Calculated properties

Crystal & Symmetry & Case & Functional & Remark & Result & measured \\
\hline
AsFCl2 & Cm & - & r²SCAN+D3(BJ) & doubtful: it relaxed to a cell whose proportions differ from the given one's by over 8% & energy of formation -1.31 eV per atom & - \\
Co4Pd4Ni & I4/mmm & - & EAM (force field) & without LO-TO splitting & top optical phonon 238 cm⁻¹ & - \\
CrCu2 & I4/mmm & - & HSE06 & - & highest zone-centre vibration of the computed cell 235.1 cm⁻¹; largest spin moment on one atom 3.840 μB & - \\
Cd5Mg3S7Te & Cm & - & HSE06 & - & calculated band gap 2.38 eV & - \\
CO2 & R-3c & at 2 GPa & HSE06+D3 & without LO-TO splitting & top optical phonon 2483 cm⁻¹ & CO2 (alpha-CO2 (cubic), Pa-3): highest zone-centre phonon = 2344 cm⁻¹ (film, 65 K, infrared transmission spectroscopy) \\
Nb2O5 & P-1 & at p = 12 GPa & r²SCAN+D3(BJ) & - & hole mass (harmonic mean over directions) 1.082 m_e & - \\
CaRhN & P42/mmc & - & PBEsol+DMFT & - & largest lasting moment of a d shell in the paramagnet 0.097 μB; largest instantaneous moment of a d shell 1.230 μB; mass enhancement of the quasiparticles 1.116 & - \\
Sc5Sb4Se & I4/m & - & SOGGA & - & density of states within about 0.2 eV of the Fermi level 0.274 states/eV per atom & - \\
LaInSe2 & Pm & - & PBEsol & - & volume 25.5 Å³ per atom & - \\
VIr & Pm-3m & - & RPA@PBEsol & doubtful: it includes the strain energy of another functional's geometry & energy of formation -0.28 eV per atom & - \\
Ba3Sr2CaPd3Ag3 & C2 & (100) plane strained biaxially by +1% & HSE06 & - & volume 31.8 Å³ per atom & - \\
SiO2 & P6322 & -0.8% strain applied along the [0001] axis & PBEsol & - & mean electron mass 0.57 electron masses & SiO2 (amorphous): electron mass = 0.5 m_e (film, tunnelling effective mass, thermally grown thin oxide, Fowler-Nordheim tunnelling) \\